## Heusler Ni2MnSn (space group Fm-3m)
LDA results
magnetic moment per atom: 0.96 Bohr magnetons per atom
experimental value: saturation moment per atom 1.01 μB (Heusler, 10 K)

## HfSeTe (space group C2/m)
PBE+D3(BJ) results
V/N: 26.8 Å^3/atom

## Y<sub>5</sub>LuTa<sub>2</sub>O<sub>14</sub> (space group C2/m)
SevenNet-l3i5 (machine-learned potential) results
bulk modulus: 141 GPa

## fluorite titanium(IV) oxide
r²SCAN results
V/N: 9.2 Å^3/atom
experimental value: TiO2 (P42/mnm): volume 10.41 Å³/atom (diffraction)

## Sb<sub>2</sub>STe<sub>2</sub> (space group R3m), P = 6 GPa
PBE+D3(BJ) results
unit cell dimension a: 4.023 Å
lattice parameter c: 27.52 Å
density ρ: 6.857 g/cc
average distance from each atom to its closest neighbor: 2.841 Å
shortest Sb–X distance (X in the first shell): 2.687 Å
distance from Sb to its farthest first-shell neighbor: 3.119 Å

## Ni<sub>2</sub>CuAl<sub>3</sub> (space group P4mm)
PW91 results
E<sub>f</sub>: -0.43 eV/atom

## Zn3O2S (space group Imm2), at 12 GPa
LDA results
CBM effective mass: 0.18 mₑ

## GaVC2 (space group P3m1)
r²SCAN results
remark: doubtful: it includes the strain energy of another functional's geometry
E<sub>f</sub>: 0.33 eV/atom

## LaAlSi (space group I4<sub>1</sub>md)
optB88-vdW results
remark: doubtful: it includes the strain energy of another functional's geometry
E<sub>f</sub>: -0.69 eV/atom

## B1 magnesium monosulfide, under +5.4% shear between [001] and [110]
r²SCAN results
remark: without LO-TO splitting
highest Γ-point phonon frequency: 237 1/cm
experimental value: unstrained MgS (Fm-3m): highest zone-centre phonon 240 cm⁻¹ (infrared spectroscopy)

## VCrB<sub>7</sub>C (space group Pm)
PBEsol results
V/N: 7.3 Å^3/atom

## ZrTa<sub>2</sub>IrCo<sub>8</sub> (space group Cm)
PET-OMat-S (machine-learned potential) results
bulk modulus: 212 GPa

## ordered Mg<sub>0.5</sub>Cd<sub>0.5</sub>C<sub>6</sub> (space group P6/mmm)
r²SCAN results
remark: doubtful: it includes the strain energy of another functional's geometry
E<sub>f</sub>: 0.09 eV/atom

## Zn10SSe8Te (space group Cm)
HSE06 results
theoretical bandgap energy: 2.09 eV

## VS2 (space group P-3m1), +1.2% biaxial strain in the (0001) plane
LDA results
min. optical phonon freq. at Γ (imag. as negative): 264.7 1/cm

## WBC (space group P-6m2)
LDA results
density of states N(E) averaged over approximately E<sub>F</sub> ± 0.2 eV: 0.519 states/eV per atom
average electron speed at the Fermi level: 5.125 10⁵ m/s

## KInSTe (space group Pmm2)
PBEsol results
density of states N(E) averaged over approximately E<sub>F</sub> ± 0.2 eV: 0.061 states/eV per atom

## BiSbI<sub>6</sub>, sheet, ε<sub>biax</sub> = +1.6% in plane
LDA results
VBM depth below vacuum: 6.39 eV

## PbGe (space group P63mc), +1.5% biaxial strain in the (11-20) plane, other dimensions held
LAK results
density of states N(E) averaged over approximately E<sub>F</sub> ± 0.2 eV: 0.139 states/eV per atom
strain energy: 3.987 meV/atom
average in-plane stress (tensile positive): 1.202 GPa

## ordered Mg<sub>0.5</sub>Zn<sub>0.5</sub>Al<sub>2</sub>O<sub>4</sub> (space group F-43m)
PBE results
G<sub>Hill</sub>: 99.67 GPa
Young's modulus (Voigt–Reuss–Hill average): 253.6 GPa
elastic tensor component C<sub>11</sub>: 266.2 GPa
elastic tensor component C<sub>12</sub>: 145.1 GPa
elastic tensor component C<sub>44</sub>: 139.2 GPa

## β-mercury(II) sulfide (space group F-43m)
PBEsol results
density ρ: 7.567 g/cc
average distance from each atom to its closest neighbor: 2.550 Å
unit cell dimension a: 5.889 Å
avg. NN distance at the Hg site (4 neighbors): 2.550 Å
experimental value: density 7.7 g/cm³ (black, cubic, 298 K), a = 5.85 Å (cF8)

## TiNbSe<sub>4</sub> (space group P-4m2)
PBE results
V/N: 21.9 Å^3/atom

## Ba<sub>2</sub>RuTiO<sub>6</sub> (space group P4/mmm)
HSE06 results
remark: doubtful
largest single-site spin moment (m<sub>max</sub>): 1.109 μ_B

## YGa3 (space group Pm-3m)
r²SCAN results
V/N: 19.1 Å^3/atom